Computed values

DFT-r2SCAN gives Li₄BiInO₆ (space group C2, monoclinic) a quadrupole coupling size (In) of 59.3 MHz and a highest NQR line (In) of 9.88 MHz. DFT-r2SCAN predicts that EuIr2Si2 (space group I4/mmm) has a plasma frequency of 3.19 eV, a rms Fermi velocity of 3.67 ×10⁵ m/s, a resistivity times mean free path of 18.9 ×10⁻¹⁶ Ω m², a lowest plasma frequency of 2.80 eV, a highest plasma frequency of 3.85 eV and a resistivity times mean free path along best axis of 13.1 ×10⁻¹⁶ Ω m². Experiment gives it a plasma energy of 3 eV (single crystal, infrared reflectivity). DFT-r2SCAN predicts that Sc6Ru5Au (space group Immm) has a resistivity times mean free path along worst axis of 11.0 ×10⁻¹⁶ Ω m². DFT-r2SCAN predicts that K₃Na(SO₃)₂ (space group P3̄m1, trigonal) has an electron effective mass of 1.80 electron masses. DFT-r2SCAN predicts that Ag₂HfTi₂S₆ (space group P3̄1m, trigonal) has a computed band gap of 0.08 eV. DFT-r2SCAN predicts that HfTaB₂ (space group Amm2, orthorhombic) has a reflectance (450 nm) of 42 %, a reflectance (550 nm) of 49 %, a reflectance (633 nm) of 50 % and a reflectance (650 nm) of 50 %. DFT-r2SCAN predicts that ZrNiP2 (space group Pnma) has a reflectance (450 nm) of 44 %, a reflectance (550 nm) of 46 %, a reflectance (633 nm) of 50 % and a reflectance (650 nm) of 50 %. DFT-r2SCAN predicts that LaYInAl (space group P4mm, tetragonal) (remark: metallic, and in good metals electrons carry most of the heat) has a bulk over shear modulus of 2.04, a longitudinal sound speed of 4.08 km/s, a transverse sound speed of 2.22 km/s, a mean sound speed of 2.48 km/s, a Debye temperature of 246 K and a minimum lattice thermal conductivity of 0.53 W/(m K). r2SCAN+rVV10 predicts that VMoTe₄ (space group P6̄m2, hexagonal) has a sizes of spin moments (with spin-orbit coupling, V) of 1.19 μB and a net spin moment (with spin-orbit coupling) of 1.01 μB per formula unit. DFT-r2SCAN gives Sc4Ni2InSi4 (space group C2/m) an elastic constant (C11) of 240 GPa, an elastic constant (C12) of 68.7 GPa, an elastic constant (C13) of 42.4 GPa, an elastic constant (C22) of 194 GPa, an elastic constant (C23) of 91.0 GPa and an elastic constant (C33) of 217 GPa. DFT-r2SCAN gives CaCo₂Ga₃ (space group P6/mmm, hexagonal) an elastic constant (C11) of 163 GPa, an elastic constant (C12) of 51.0 GPa, an elastic constant (C13) of 68.3 GPa, an elastic constant (C33) of 206 GPa and an elastic constant (C44) of 64.2 GPa. DFT-r2SCAN predicts that RhAuAl₂ (space group Cm, monoclinic) has a nearest neighbours (Rh–Al) of 2.56 Å and a nearest neighbours (Au–Al) of 2.58 Å. r2SCAN+rVV10 predicts that Fr2O (space group R-3m) has an electron effective mass of 0.26 electron masses. DFT-r2SCAN gives BaZn4Ga2 (space group Cmmm) a quadrupole coupling size (Ga) of 16.8 MHz and a highest NQR line (Ga) of 8.43 MHz. r2SCAN+rVV10 gives UZr₂Se₆ (space group P3̄1m, trigonal) an electron mass (in the ab plane) of 2.7 m_e and an electron mass (along c) of 28 m_e. r2SCAN+rVV10 shifted to the HSE06 gap predicts that K₂Pb₂Se₂S (space group C2/m, monoclinic) has a refractive index at long wavelengths of 2.58, an electronic permittivity of 6.67, a refractive index at 589 nm of 3.11, a birefringence at long wavelengths of 0.546, a birefringence at 589 nm of 1.203 and an onset of direct absorption at 1 per μm of 1.92 eV. DFT-r2SCAN predicts that Cs₃NaCd₂F₉ (space group P3̄m1, trigonal) has a volume of 17.7 Å³ per atom. DFT-r2SCAN predicts that Sc₄SnC₂Te (space group P6̄m2, hexagonal) has a unscreened plasma energy of free electrons of 3.79 eV, a least unscreened plasma energy over polarisations of 0.62 eV, a lowest plasmon of 16.90 eV, an interband onset of 0.41 eV, a sunlight absorbed by an opaque piece of 51 % and a daylight through a 10 nm film of 37 %. DFT-r2SCAN gives Na₃NbS₄ (space group Fdd2, orthorhombic) an electrons per atom (filled shells, Nb 4d) of 3.8, an electrons per atom (filled shells, S 3p) of 4.8 and a band centre from the valence band top (filled shells, S 3p) of -1.45 eV. DFT-r2SCAN gives Ca2Ag2Zn (space group P4/mbm) a field gradient Vzz (Ca) of 1.46 ×10²¹ V/m², a field gradient's asymmetry (Ca) of 0.00, a quadrupole coupling size (Ca) of 1.44 MHz, a highest NQR line (Ca) of 0.309 MHz, a field gradient Vzz (Ag) of 6.26 ×10²¹ V/m² and a field gradient's asymmetry (Ag) of 0.39. DFT-r2SCAN gives La3NiGa3Ge2 (space group P-62m) a reflectance (450 nm) of 56 %, a reflectance (550 nm) of 54 %, a reflectance (633 nm) of 56 % and a reflectance (650 nm) of 55 %. r2SCAN shifted to the HSE06 gap predicts that KZn2(HPO4)(PO4) (space group P-1) has a refractive index at long wavelengths of 1.53, an electronic permittivity of 2.34, a refractive index at 589 nm of 1.54, a birefringence at long wavelengths of 0.022, a birefringence at 589 nm of 0.022 and a Abbe number of 74. DFT-r2SCAN gives NpPO4 (space group P21/c) a nearest neighbours (P–O) of 1.53 Å and a nearest neighbours (Np–O) of 2.43 Å. DFT-HSE06 predicts that PaSeCl₂ (space group P2₁/m, monoclinic) has a computed least direct gap of 2.60 eV.